crystal & symmetry & system & method & remark & result & experiment \\
\hline
CaSrCs$_2$I$_6$ & Fm$\bar{3}$m, No. 225 & - & DFT (PBEsol) & - & lowest zone-centre optic mode frequency (negative when imaginary) -25.69 cm^-1; average high-frequency dielectric constant 3.432; polarization-averaged long-wavelength refractive index 1.853; birefringence (n$_e$ − n$_o$) 0.000 & - \\
AuCa$_2$ & Cmce, No. 64 & -1% uniaxial deformation along [100] & r2SCAN meta-GGA & without LO-TO splitting & highest-frequency Γ mode without LO–TO splitting 174 cm^-1 & - \\
ZrAu$_2$Cl$_6$ & P$\bar{3}$m1, No. 164 & - & r2SCAN meta-GGA & - & average high-frequency dielectric constant 3.784; polarization-averaged long-wavelength refractive index 1.945 & - \\
Ruddlesden-Popper SnBa$_2$O$_4$ & - & +2% uniaxial deformation along [110] & r2SCAN meta-GGA & - & lowest zone-centre optic mode frequency (negative when imaginary) 83.07 cm^-1; average high-frequency dielectric constant 3.994; polarization-averaged long-wavelength refractive index 1.998 & - \\
TeO$_2$ & C2, No. 5 & at p = 6 GPa & DFT (PBEsol) & - & first-shell O bond distance (max.) 2.002 Å; volume strain ε$_V$ -11.60 % & - \\
β-Ga$_2$O$_3$ & - & biaxial ε$_∥$ = -1.2%, (100) plane & GFN1-xTB (tight binding) & - & E$_{strained}$ − E$_{unstrained}$ 1.597 meV/atom; average in-plane normal stress (+ tensile, − compressive) -1.893 GPa & - \\
Bi$_2$FeBa$_3$O$_9$ & P$\bar{3}$m1, No. 164 & at p = 3 GPa & HSE06 hybrid DFT & - & net spin moment 0.31 μB per atom & - \\
Zr$_3$GeO$_8$ & P$\bar{4}$3m, No. 215 & - & DFT (PBEsol) & - & atomic volume 10.7 Å^3/atom & Zr3GeO8 (I-42m): volume 10.91 Å³/atom (diffraction) \\
MnSiO$_3$ & R$\bar{3}$, No. 148 & - & PBEsol+U & - & net spin moment 0.00 μB per atom & - \\
CdBa$_2$TeO$_6$ & R$\bar{3}$, No. 148 & biaxial ε$_∥$ = +3.6%, (0001) plane & DFT (PBEsol) & - & E$_{strained}$ − E$_{unstrained}$ 22.68 meV/atom; average in-plane normal stress (+ tensile, − compressive) 6.747 GPa & - \\
Be$_2$LiKSb$_2$ & P$\bar{3}$m1, No. 164 & - & DFT (PBEsol) & without LO-TO splitting & highest-frequency Γ mode without LO–TO splitting 468 cm^-1 & - \\
GaBi$_3$Se$_6$ & R3m, No. 160 & cell parameters taken from Bi$_3$InSe$_6$ & r²SCAN+D3(BJ) & without LO-TO splitting & highest-frequency Γ mode without LO–TO splitting 200 cm^-1 & - \\
CaMg2Al2 & I4/mmm & - & DFT-LDA & - & calculated energy band gap 0.00 eV & - \\
V7Ge & Pm-3 & - & PET-OMat-S (machine-learned potential) & - & v$_L$ (polycrystal) 6.499 km s⁻¹; isotropic aggregate V$_S$ 3.365 km s⁻¹; Debye temperature derived from elastic moduli 470.9 K & - \\
Ti3AsN & P63/mmc & - & SCAN+rVV10 & - & DOS near E$_F$ (about ±0.2 eV) 1.033 states/eV per atom & - \\
Y$_2$N & R$\bar{3}$m, No. 166 & - & DFT (PBEsol) & - & DOS near E$_F$ (about ±0.2 eV) 0.890 states/eV per atom; Fermi-surface average of v$_F$ 2.750 10⁵ m/s & - \\
spinel TiS$_2$ & - & - & r2SCAN meta-GGA & - & atomic volume 19.7 Å^3/atom & TiS2 (C2/m): volume 39.12 Å³/atom (diffraction) \\
PtHf$_2$Se$_3$STe$_2$ & Cm, No. 8 & biaxial ε$_∥$ = +3%, (001) plane & SevenNet-l3i5+D3(BJ) (machine-learned potential) & - & lowest zone-centre optic mode frequency (negative when imaginary) 38.57 cm^-1 & - \\
Al$_2$GaBP$_4$ & Pmm2, No. 25 & at p = 3 GPa & GFN1-xTB (tight binding) & - & atomic volume 18.5 Å^3/atom & - \\
B2 AlRu & - & -2.4% uniaxial deformation along [001] & HSE06 hybrid DFT & - & DOS near E$_F$ (about ±0.2 eV) 0.600 states/eV per atom; Fermi-surface average of v$_F$ 6.962 10⁵ m/s & - \\
magnesium potassium zinc fluoride (MgK$_2$ZnF$_6$) & Fm$\bar{3}$m & - & HSE06 hybrid DFT & - & unit-cell parameter a 8.084 Å; D$_{calc}$ 3.544 g/cm^3; mean nearest-neighbour distance 2.174 Å; mean F–neighbor distance (2 nearest neighbors) 2.021 Å & - \\
ferroelectric TaLiO$_3$ & R3c, No. 161 & +1.6% biaxial strain in (10$\bar{1}$0), no Poisson relaxation & evGW0@r²SCAN & - & calculated energy band gap 5.81 eV & unstrained TaLiO3 (R3c): band gap 4.7 eV \\
BiRa$_4$P$_3$H$_4$ & R3m, No. 160 & - & DFT (PBEsol) & - & elastic constant C$_{13}$ 20.50 GPa; elastic constant C$_{33}$ 35.16 GPa; elastic constant C$_{44}$ 20.81 GPa; Poisson's ratio from the Hill-averaged bulk and shear moduli 0.280; v$_L$ (polycrystal) 2.848 km s⁻¹; isotropic aggregate V$_S$ 1.574 km s⁻¹ & - \\
AgCuMgSiSe$_4$ & I$\bar{4}$, No. 82 & - & PET-OMat-S (machine-learned potential) & - & bulk modulus B 55 GPa & - \\
Rh7Ga & Fm-3m & +1.6% uniaxial strain along [001] & HSE06 hybrid DFT & - & lowest zone-centre optic mode frequency (negative when imaginary) 115.7 cm^-1 & - \\
Mo$_3$Ta$_5$ & P4/mmm, No. 123 & - & r2SCAN meta-GGA & - & unit-cell parameter a 3.228 Å; cell length c 13.03 Å; D$_{calc}$ 14.59 g/cm^3; mean nearest-neighbour distance 2.767 Å & - \\
D022 TaAl3 & I4/mmm & - & DFT (PBEsol) & - & lowest zone-centre optic mode frequency (negative when imaginary) 162.6 cm^-1 & - \\
In3Ga2As4Sb & R3m & +2% biaxial strain in the (0001) plane, other dimensions held & HSE06 hybrid DFT & - & E$_{strained}$ − E$_{unstrained}$ 8.908 meV/atom; average in-plane normal stress (+ tensile, − compressive) 2.482 GPa & - \\
body-centered cubic Ta & - & -1.2% uniaxial deformation along [111] & r²SCAN+SOC & - & calculated energy band gap 0.00 eV & unstrained Ta (Im-3m): band gap 0 eV (a metal, no gap) \\
NbV$_3$N$_4$ & Pmm2, No. 25 & cell parameters taken from Ta$_3$NbN$_4$ & HSE06 hybrid DFT & - & DOS near E$_F$ (about ±0.2 eV) 0.060 states/eV per atom & - \\
SnIn$_2$ZnO$_6$ & R3, No. 146 & - & PBEsol+D3 & - & lowest zone-centre optic mode frequency (negative when imaginary) 122.5 cm^-1 & - \\
GaAlAg$_2$Se$_2$Te$_2$ & C2, No. 5 & - & HSE06 hybrid DFT & without LO-TO splitting & highest-frequency Γ mode without LO–TO splitting 342 cm^-1 & - \\